According to r²SCAN+rVV10, V2Ca3O8 (space group C2/m) has a volume of 12.7 Å³/atom.
According to GGA-PBEsol, Ti3Se4 (space group P63/m) has a volume of 20.7 Å³/atom.
According to r2SCAN meta-GGA, Ba3Hf3Si2O13 (space group P-62m) has a volume of 14.4 Å³/atom.
According to r²SCAN+rVV10, AuBa2As (space group Cmcm) has a volume of 36.4 Å³/atom.
At the r2SCAN meta-GGA level, LiAlGeSi6As2 (space group P21/m) shows a volume of 20.6 Å³/atom.
According to GGA-PBEsol, Ca2AgN (space group Cmcm) has a volume of 19.6 Å³/atom.
According to HSE06 hybrid DFT, CuTiNbO5 (space group P21/c) (no spin) has a volume of 12.3 Å³/atom.
At the HSE06+D3 level, Sb2OSeS (space group C2/m) shows a volume of 21.2 Å³/atom.
At the r²SCANh level, ZnAs2 (space group Pna21) shows a volume of 23.3 Å³/atom. Measurements on ZnAs2 (P21/c) find a volume of 23.29 Å³/atom (diffraction).
At the r²SCAN+rVV10 level, TaOI3 (space group C2/m) shows a volume of 31.0 Å³/atom.
At the r2SCAN meta-GGA level, GaCaB3O7 (space group Cmme) shows a volume of 8.8 Å³/atom.
At the GGA-PBEsol level, Ti2Hf3GeB8 (space group P-6m2) shows a volume of 10.4 Å³/atom.
According to r2SCAN meta-GGA, Ga2SrSi4 (space group Cmc21) has a volume of 20.6 Å³/atom.
According to r2SCAN meta-GGA, TaGdO3 (space group Amm2) has a volume of 12.9 Å³/atom.
At the r²SCAN+U level, W2V2BiSmO12 (space group P21) shows a volume of 12.2 Å³/atom.
According to r²SCANh, ordered Mg0.5Zn0.5O (space group P3m1) has a volume of 11.7 Å³/atom.
At the r2SCAN meta-GGA level, NaSrMg (space group P3m1) shows a volume of 36.4 Å³/atom.
At the r2SCAN meta-GGA level, Hf3MgCN3 (space group Pm-3m) shows a volume of 11.5 Å³/atom.
According to r²SCAN+rVV10, ordered Ga0.25Al0.75Sb (space group P-43m) has a volume of 29.0 Å³/atom.
According to r2SCAN meta-GGA, AgCu2Sc3Se6 (space group C2/m) has a volume of 21.4 Å³/atom.
At the r2SCAN meta-GGA level, Nb2GaN (space group P63/mmc) shows a volume of 14.0 Å³/atom.
At the r2SCAN meta-GGA level, Nb6HgS8 (space group P-3) shows a volume of 18.4 Å³/atom.
At the r2SCAN meta-GGA level, K2SrBeI4Br2 (space group Cmc21) shows a volume of 39.5 Å³/atom.
At the r2SCAN meta-GGA level, CoGd6Te2 (space group P-62m) shows a volume of 27.5 Å³/atom.